Computed values

## Al3GaZn2O8 in Cm
SevenNet-0 (machine-learned potential) results
formation energy: -2.30 eV/atom

## W2SSe3 in P-6m2
r2SCAN meta-GGA results
theoretical band gap: 0.64 eV

## AlGaIn2O6 in P-6m2, (11-20) in-plane biaxial strain of +2%, no out-of-plane cell relaxation
DFT-LDA results
remark: doubtful
hole mass (harmonic mean over directions): 1.862 m_e

## Ni2PdPtSi4 in Pm, ε_biax = +1% in the (010) plane
DFT-LDA results
lattice constant a: 5.337 Å
lattice constant b: 3.379 Å
lattice constant c: 5.837 Å
density: 8.380 g/cm³
mean distance to the nearest neighbour: 2.314 Å
shortest distance from Pd to its first shell of neighbours: 2.416 Å

## FeCoBaAs2 in I-4m2, ε_biax = +2% in the (001) plane
DFT (PBE) results
density of states within about 0.2 eV of the Fermi level: 0.631 states/eV per atom
energy relative to the unstrained cell: 6.621 meV/atom
mean in-plane stress, positive in tension: 2.707 GPa

## Ni3LaB2 in P6/mmm, at the lattice parameters of LaRh3B2
r2SCAN meta-GGA results
net magnetic moment: 0.07 μB/atom

## ZrCs2Br3I3 in R3m, ε_biax = +2% in the (0001) plane
DFT (PBEsol) results
volume: 40.5 Å³/atom

## ZnSr2N2 in I4/mmm, (001) in-plane biaxial strain of +2%, no out-of-plane cell relaxation
PET-MAD-S 1.6 (machine-learned potential) results
remark: without LO-TO splitting
highest zone-center phonon frequency: 673 cm-1

## InHgS2 in P63/mmc
MACE-MPA-0 (machine-learned potential) results
formation energy: -0.26 eV/atom

## PbInLi2 in Fm-3m, (001) in-plane biaxial strain of +3%, no out-of-plane cell relaxation
DFT (PBE) results
remark: doubtful: the k-mesh, or the interpolation on it, may be too coarse
density of states within about 0.2 eV of the Fermi level: 0.400 states/eV per atom
mean Fermi velocity: 10.43 10⁵ m/s

## MoZrO5 in Pm, ε_biax = +2% in the (010) plane
GW (G0W0 from PBE) results
theoretical band gap: 2.25 eV

## AlMoCo2 in Fm-3m
PET-OMat-S (machine-learned potential) results
volume: 12.7 Å³/atom

## MoP in P63/mmc
MACE-MPA-0 (machine-learned potential) results
volume: 14.2 Å³/atom
lab value: MoP (P-6m2): volume = 14.35 Å³/atom (diffraction)

## AlGaN2 in Pmc21
DFT (PBE) results
formation energy: -0.94 eV/atom

## BiTe in R-3m, ε_biax = +0.5% in the (0001) plane
DFT (PBE) results
strain normal to the (0001) plane: -0.755 %

## InCo4Fe2Ge in R-3m
SevenNet-0 (machine-learned potential) results
shear modulus (Hill average): 43.26 GPa
Young's modulus (Hill average): 121.4 GPa
elastic constant C11: 261.0 GPa
elastic constant C12: 171.1 GPa
elastic constant C13: 172.7 GPa
elastic constant C33: 335.0 GPa

## ScGe2TaO6 in Fm-3m
DFT (PBE) results
remark: doubtful: it includes the strain energy of another functional's geometry
formation energy: -2.06 eV/atom

## wurtzite AlAs in P63mc, under uniaxial strain of -3.6% in the [11-20] direction
PET-MAD-S 1.6 (machine-learned potential) results
energy relative to the unstrained cell: 10.70 meV/atom
uniaxial stress, positive in tension: -4.254 GPa

## cubic In2Ge2O7
PBEsol+D3(BJ) results
theoretical band gap: 1.32 eV
lab value: In2Ge2O7 (C2/m): band gap = 4.43 eV

## SnSi3C2Ge2 in P3m1
optB88-vdW results
density of states within about 0.2 eV of the Fermi level: 0.077 states/eV per atom

## Pt2Ti2SiGe in P-4m2, uniaxial [100] strain of -3.6%, laterally clamped
r2SCAN meta-GGA results
lowest optical phonon at the zone centre (negative if imaginary): 117.2 cm⁻¹

## Cu2InGaO4 in P-3m1
r2SCAN meta-GGA results
theoretical band gap: 0.80 eV

## Ga2TeSe in Cm
HSE06@PBE results
theoretical band gap: 1.10 eV
lab value: GaTe0.5Se0.5 (alloy, monoclinic, C2/m): band gap = 1.8 eV (nanostructure, photoluminescence)

## antiperovskite SnSc3C
AM05 results
formation energy: -0.84 eV/atom

## NiHgAs2O7 in C2/c
PBE+U results
volume: 15.1 Å³/atom

## WMoS4 in P-6m2, -1.5% biaxial strain in the (0001) plane
PBE+D3(BJ) results
hole mass (harmonic mean over directions): 0.752 m_e
energy relative to the unstrained cell: 7.668 meV/atom
mean in-plane stress, positive in tension: -4.656 GPa

## Cu9LaMg2 in P63/mmc
PBE+D4 results
theoretical band gap: 0.00 eV

## InCu2ScO4 in C2/m, ε_biax = +1.2% in the (100) plane
DFT (PBEsol) results
longest distance from O to its first shell of neighbours: 1.822 Å
strain normal to the (100) plane: -0.771 %

## MgCdCu4Si2Se8 in Pm
DFT (PBEsol) results
volume: 21.8 Å³/atom

## HgCdSTe in Pmm2
Stillinger-Weber (force field) results
shear modulus (Hill average): 20.83 GPa
Young's modulus (Hill average): 54.70 GPa
Poisson's ratio (Hill average): 0.313
longitudinal speed of sound in a polycrystal: 3.366 km/s
transverse speed of sound in a polycrystal: 1.755 km/s
elastic Debye temperature: 190.2 K

## AlSbO4 in I-4, under an applied pressure of 1.5 GPa
DFT (PBE) results
volume: 18.3 Å³/atom

## ZnCdTe2 in P3m1
DFT (PBE) results
formation energy: -0.44 eV/atom